Calculated properties

According to DFT (r2SCAN), Au4Ga3Sb3 (P3m1, trigonal) has a formation enthalpy of -0.07 eV/atom.
At the PET-MAD-S 1.6+D3(BJ) (machine-learned potential) level, K2CaBr4 (I4/mmm) shows a formation enthalpy of -2.27 eV/atom.
According to DFT (LDA), C18F12 (C2/c) (remark: doubtful: it includes the strain energy of another functional's geometry) has a formation enthalpy of -0.72 eV/atom.
At the DFT-PBEsol level, Mg3In2Sn3 (Immm, orthorhombic) shows a formation enthalpy of -0.12 eV/atom.
According to PET-OMAD-S (machine-learned potential), Mg2C3 (Pnnm) has a formation enthalpy of 0.18 eV/atom. In the lab, Mg2C3 (Pnnm) shows a formation enthalpy of 79.5 kJ/mol (298 K).
According to PET-OMat-S (machine-learned potential), ZrGeSi4N8 (I-4) has a formation enthalpy of -0.89 eV/atom.
According to DFT (r2SCAN), TaIrCu4 (F-43m, cubic) has a formation enthalpy of -0.17 eV/atom.
At the rVV10 level, C3H7NO2S (P212121) shows a formation enthalpy of -0.49 eV/atom. Experimentally, it has a formation enthalpy of -0.395 eV per atom.
At the vdW-DF2 level, YNi4InAl2 (R-3m, rhombohedral) shows a formation enthalpy of -0.44 eV/atom.
According to DFT-PBEsol, CrIr4 (I4/m) has a formation enthalpy of -0.12 eV/atom.
At the DFT (LDA) level, Cd2SnS3 (Immm, orthorhombic) (remark: doubtful: it includes the strain energy of another functional's geometry) shows a formation enthalpy of -0.55 eV/atom.
According to hybrid DFT (HSE06), IrAl8 (I4/mmm, tetragonal) has a formation enthalpy of -0.25 eV/atom.
According to DFT (r2SCAN), Mg2SSe (C2/c, monoclinic) has a formation enthalpy of -1.56 eV/atom.
At the MACE-MPA-0 (machine-learned potential) level, Ru4Rh3Co (Pm, monoclinic) shows a formation enthalpy of 0.05 eV/atom.
According to DFT (r2SCAN), BaPr2Sc2O7 (I4/mmm, tetragonal) (remark: doubtful: it includes the strain energy of another functional's geometry) has a formation enthalpy of -3.68 eV/atom.
According to DFT-PBEsol, Cd2PbSiBi4 (I-42m, tetragonal) has a formation enthalpy of 0.24 eV/atom.
At the optPBE-vdW level, InSbSe2 (P4/mmm, tetragonal) shows a formation enthalpy of -0.28 eV/atom.
According to RPA@r2SCAN, V6RuPd (Pm-3, cubic) has a formation enthalpy of -0.23 eV/atom.
At the DFT-PBEsol level, Lu2ScNbO7 (Cm) shows a formation enthalpy of -3.34 eV/atom.
At the MACE-MPA-0 (machine-learned potential) level, Ni2Se3S (C2/m, monoclinic) (ordering with C2/m symmetry, 29% of pairs unlike) (remark: doubtful: it includes the strain energy of another functional's geometry) shows a formation enthalpy of -0.24 eV/atom.
At the DFT-PBEsol level, NaNi2Ga (P6_3/mmc, hexagonal) shows a formation enthalpy of -0.01 eV/atom.
According to DFT-PBEsol, Mn2Au4Ag3 (C2/m, monoclinic) has a formation enthalpy of 0.00 eV/atom.
According to DFT-PBEsol, Fe2Ru5Si (Pbam, orthorhombic) (remark: not the ground state) has a formation enthalpy of -0.08 eV/atom.
At the DFT (r2SCAN) level, KBa2O6Br (R-3, rhombohedral) shows a formation enthalpy of -1.56 eV/atom.